We ran mBJ on Si [I41/amd] (under -0.8% of biaxial strain in the (001) plane) and found that its calculated max. energy gap near E_F is 1.213 eV and its calculated energy separation between the highest filled and lowest empty states is 1.213 eV. In experiments on unstrained Si (diamond structure, Fd-3m), the band gap is 1.1 eV (0 K).

We ran GFN1-xTB (tight binding) on a neutral vacancy on the Si sublattice (next to 4 Ge) in GeSi₂ [I4̄m2] (supercell of 30 atoms) and found that its calculated max. energy gap near E_F is 0.322 eV and its calculated energy separation between the highest filled and lowest empty states is 0.000 eV.

When ordered WSe₀.₅Te₁.₅ [P3m1] is calculated with PBEsol, the calculated max. energy gap near E_F is 0.718 eV and the calculated energy separation between the highest filled and lowest empty states is 0.718 eV.

When a substitutional Si impurity at the P site in 3C-gallium(III) phosphide (1 in every 16 substituted) is calculated with PBE, the calculated max. energy gap near E_F is 1.390 eV and the calculated energy separation between the highest filled and lowest empty states is 0.000 eV. Experimentally, undoped GaP (zinc blende, F-43m) has a band gap of 2.26 eV (indirect).

When K₃Ta₂NbO₉ [P4/mmm] is calculated with LDA, the calculated max. energy gap near E_F is 1.549 eV and the calculated energy separation between the highest filled and lowest empty states is 1.549 eV.

When 2H-molybdenum diselenide [P6₃/mmc] is calculated with HSE06@PBE, the calculated max. energy gap near E_F is 1.266 eV and the calculated energy separation between the highest filled and lowest empty states is 1.266 eV. In the lab, it shows a band gap of 1.1 eV (layer-type).

When a substitutional In impurity at the Ga site (site 1 of 6) in Ga₆PAs₅ [P3m1] (1 in every 18 substituted) is calculated with PBE0@PBE, the calculated max. energy gap near E_F is 2.046 eV and the calculated energy separation between the highest filled and lowest empty states is 2.046 eV.

When a substitutional Si impurity at the Ga site in GaAlS₃ [R3̄] (with 12.5% silicon) is calculated with PBEsol, the calculated max. energy gap near E_F is 1.347 eV and the calculated energy separation between the highest filled and lowest empty states is 0.000 eV.

We ran HSE06 on 3R-ZIS and found that its calculated max. energy gap near E_F is 1.193 eV and its calculated energy separation between the highest filled and lowest empty states is 1.193 eV. Experiment gives it a band gap of 2.86 eV (single crystal, optical absorption at room temperature).

We ran HSE03 on spinel MnIn₂O₄ and found that its calculated max. energy gap near E_F is 2.004 eV, its calculated energy separation between the highest filled and lowest empty states is 2.004 eV and its maximum spin magnetic moment on a single atom is 4.531 Bohr magnetons.

When a neutral Zn-on-Cd antisite in Mg₄CdZnO₆ [P3̄m1] (supercell of 48 atoms) is calculated with HSE06@PBE, the calculated max. energy gap near E_F is 4.135 eV and the calculated energy separation between the highest filled and lowest empty states is 4.135 eV.

When KNiPS₄ [P4₂/mnm] is calculated with HSEsol, the calculated max. energy gap near E_F is 2.907 eV and the calculated energy separation between the highest filled and lowest empty states is 2.907 eV.

When a neutral Ga-on-In antisite in InGa3N4 [P63mc] (48-atom cell) is calculated with HSE06, the calculated max. energy gap near E_F is 2.376 eV and the calculated energy separation between the highest filled and lowest empty states is 2.376 eV. Measurements on InGa3N4 (alloy, P63mc) find a band gap of 2.55 eV (film, 105 nm, 295 K, optical transmission).

We ran PBEsol on a neutral vacancy on the O sublattice (next to 4 Mg and 2 Zn) in ordered Mg₀.₇₅Zn₀.₂₅O [Pm3̄m] (supercell of 32 atoms) and found that its calculated max. energy gap near E_F is 2.031 eV and its calculated energy separation between the highest filled and lowest empty states is 2.031 eV.

We ran PBE0 on ScGe₂SbTe₅ [P3m1] and found that its calculated max. energy gap near E_F is 1.293 eV and its calculated energy separation between the highest filled and lowest empty states is 1.293 eV.

We ran PBEsol on monoclinic zirconium dioxide [P2₁/c] and found that its calculated max. energy gap near E_F is 3.570 eV and its calculated energy separation between the highest filled and lowest empty states is 3.570 eV. In the lab, ZrO2 (P21/c) shows a band gap of 5.83 eV (monoclinic, direct).

When SnGe2Si5 [R3m] is calculated with HSE06@PBE, the calculated max. energy gap near E_F is 0.697 eV and the calculated energy separation between the highest filled and lowest empty states is 0.697 eV.

When a neutral vacancy on the Pt sublattice in post-perovskite CaPtO₃ (supercell of 30 atoms) is calculated with PBE, the calculated max. energy gap near E_F is 0.560 eV and the calculated energy separation between the highest filled and lowest empty states is 0.000 eV.

We ran PBEsol on Al substituting for Ge (site 2 of 2) in a sheet of GeAsSe (1 in 8) and found that its calculated max. energy gap near E_F is 1.702 eV and its calculated energy separation between the highest filled and lowest empty states is 0.000 eV.

When a neutral Mg-on-Cd antisite (site 3 of 4) in ordered Mg₀.₂Cd₀.₈Se [Cm] (supercell of 30 atoms) is calculated with revPBE+D3, the calculated max. energy gap near E_F is 0.982 eV and the calculated energy separation between the highest filled and lowest empty states is 0.982 eV.

When a neutral interstitial Cu atom in germanium(IV) nitride [I4̄3d] (supercell of 28 atoms) is calculated with PBEsol+D3(BJ), the calculated max. energy gap near E_F is 2.047 eV and the calculated energy separation between the highest filled and lowest empty states is 0.000 eV.

We ran HSE06@PBE on a neutral vacancy on the Se sublattice in ordered CdSe₀.₅Te₀.₅ [P4̄m2] (supercell of 32 atoms) and found that its calculated max. energy gap near E_F is 1.603 eV and its calculated energy separation between the highest filled and lowest empty states is 1.603 eV.

We ran HSE06 on Cd₆Se₅Te [P3m1] and found that its calculated max. energy gap near E_F is 0.921 eV and its calculated energy separation between the highest filled and lowest empty states is 0.921 eV.

When MgCr2O4 [I41/amd] is calculated with r²SCAN, the calculated max. energy gap near E_F is 2.437 eV and the calculated energy separation between the highest filled and lowest empty states is 2.437 eV. Experimentally, MgCr2O4 (Fd-3m) has a band gap of 3.1 eV (nanostructure).